Calculated properties

## C1 Nb1 (I4/mmm), under +1.6% of biaxial strain in the (001) plane
rSCAN results
DOS within ~0.4 eV of E_F: 0.362 states/eV per atom

## Ni1 Pd1 Si2, (010)-cut slab, about 11 Å thick (on the ordered crystal's own axes)
RPBE results
DOS within ~0.2 eV of E_F: 0.396 states/eV per atom

## Al5 Cu1 Mo1 W1 (P4/mmm)
LDA results
DOS within ~0.4 eV of E_F: 0.171 states/eV per atom

## orthorhombic CaCl₂ (Pnnm)
HSE06 results
computed E_g^dir: 6.985 eV
experiment: band gap = 10.5 eV (single crystal, XPS and quantum yield)

## Cd1 Hg5 Te6 (P31m), Cd_Te⁰ center (site 2 of 3), 36-atom cell, from the pure elements
PW91 results
remark: doubtful: it includes the strain energy of another functional's geometry
formation enthalpy: 2.07 eV

## Th1 Tl3 (Pm3̄m)
optB86b-vdW results
remark: doubtful
DOS within ~0.2 eV of E_F: 0.739 states/eV per atom
mean Fermi speed: 5.159 10⁵ m/s

## Sc2BiSbSe4Te2 (Cm), sheet, 1 layer
LDA results
remark: doubtful
m_e*: 0.64 mₑ

## Ga1 Sb1
PBEsol results
volume: 28.6 Å3/atom

## Ag1 Al5 Cu4 (Cm)
PBE results
DOS within ~0.4 eV of E_F: 0.200 states/eV per atom

## Ge1 Hf1 O8 Ti1 Zr1 (C2), Va_O⁰ center (next to 1 Ti), 24-atom cell, from the pure elements
r²SCAN results
formation enthalpy: 6.21 eV

## (110) half-Heusler HfNiSi surface, 8.1 Å film
PBEsol results
surface formation energy: 2.56 J/m2

## S1 Se1 W1 (P3̄m1), free-standing 2D crystal, 2 layers
LDA results
ionization potential: 4.67 eV

## hexagonal Y₂O₃ (P3̄m1), Al_Y center, 1 in 18
HSE06 results
computed largest energy gap near the Fermi level: 5.807 eV
computed electronic gap between occupied and empty levels: 5.807 eV
experiment: undoped Y2O3 (Ia-3): band gap = 5.6 eV (approximate)

## (001) B1 ZnO surface, 4.3 Å film
rSCAN results
computed E_g^dir: 2.845 eV
experiment: bulk ZnO (wurtzite, P63mc): band gap = 3.2 eV

## SrRuO3 (I4/mcm)
SCAN results
magnetic moment: 0.40 Bohr magnetons per atom
experiment: SrRuO3 (perovskite): saturation moment per atom = 0.32 μB (approximate, ground state)

## C7 Ge1 (P4̄3m), B_Ge center, 1 in 8
r2SCAN+rVV10 results
remark: doubtful: it includes the strain energy of another functional's geometry
substitution energy E_sub: -4.62 eV

## Mg1 O6 Ta2 (P4₂/mnm), Va_O⁰ center (site 1 of 2), 36-atom cell
PBEsol results
computed largest energy gap near the Fermi level: 2.008 eV
computed electronic gap between occupied and empty levels: 0.640 eV
experiment: Mg1 O6 Ta2 (P42/mnm): optical gap = 4.28 eV (at an unstated temperature, from the absorption edge in transmission, on a single crystal)

## (100) α-TiPt surface, 11.6 Å film
PBEsol results
DOS within ~0.2 eV of E_F: 1.158 states/eV per atom

## MgSb2O6 (P42/mnm), (100) surface, 9.4 Å film
PET-OMat-S (machine-learned potential) results
surface formation energy: 1.15 J/m2

## AgGaSbCl (R3m)
HSE06+D3(BJ) results
computed energy band gap: 1.22 eV

## Ge1 Si1 Ti1 (F222)
PBEsol results
a-axis lattice constant: 4.880 angstrom
b-axis length: 8.365 angstrom
c lattice constant: 8.629 angstrom
mass density: 5.604 g/cm^3
nearest-neighbor distance averaged over all atoms: 2.573 angstrom
shortest interatomic contact: 2.572 angstrom

## (010) Au1 Cu1 In8 surface (C222), 11.9 Å film
PBEsol results
WF: 4.10 eV

## (110) zinc-blende CdS surface, 6.2 Å film
PBEsol results
ionization potential: 5.87 eV
experiment: CdS (phase not stated): ionisation energy = 6.7 eV (single crystal, (110) face, 1x1 surface)

## B6 Ta5 (Cmmm)
LDA results
DOS within ~0.4 eV of E_F: 0.251 states/eV per atom